[MACE-MPA-0 (machine-learned potential)] KTlAg6Se4 in Cm: transverse sound velocity vt of the polycrystalline aggregate = 1.117 km/s, Debye temperature ΘD from the average sound velocity = 127.9 K
[PBE] ordered LiZnAs0.25P0.75 in P-43m: average volume per atom = 16 Å3/atom
[PBE] CoNiSi2(001) slab in P21, d_slab = 4.5 Å: surface formation energy = 1.3 J m⁻²
[PBE] WC-type NNb in P-6m2, V(Nb)^×, (0001) biaxial strain ε = -0.8%, 36-atom cell, N-rich limit: formation enthalpy = 1.1 eV
[LDA] bulk Janus 3R-MoSSe, two-dimensional structure, 4L (remark: doubtful): electron affinity χ = 5.7 eV
[PBEsol] Ni2S2Tl, (101)-oriented film, thickness ≈ 7 Å, Se substituted for the outermost S: average nearest-neighbour interatomic distance = 2.341 Å, vertical height h between the lowest and highest atoms = 6.194 Å, substituent–host NN distance in the slab = 2.249 Å
[LDA] Se in P3121, Cl(Se), 3.7% Cl doping (remark: doubtful): total spin moment per cell = 0.000 μB, maximum local spin moment = 0.000 μB
[r2SCAN] ordered GeS0.5Se0.5 in Pmn21: computed largest Eg near the Fermi energy = 0.970 eV, computed E_LUMO − E_HOMO = 0.970 eV [experiment: GeS0.5Se0.5 (alloy, Pnma): band gap = 1.38 eV (polarised absorption and photoreflectance)]
[PBEsol+D3] As3RbZn4 in P4/mmm: computed E_LUMO − E_HOMO = 0.140 eV
[MACE-MPA-0 (machine-learned potential)] In2GeSiO7 in Cm, neutral Si-on-In antisite, 33-atom cell, from the pure elements: formation enthalpy = -1.4 eV
[r2SCAN+rVV10] Cs2PtBr6, (110) film, about 8 Å thick, with F for the outermost Br: electron affinity χ = 4.1 eV
[PBE0@PBE] Sn3S2Se4, sheet: electron affinity χ = 4.7 eV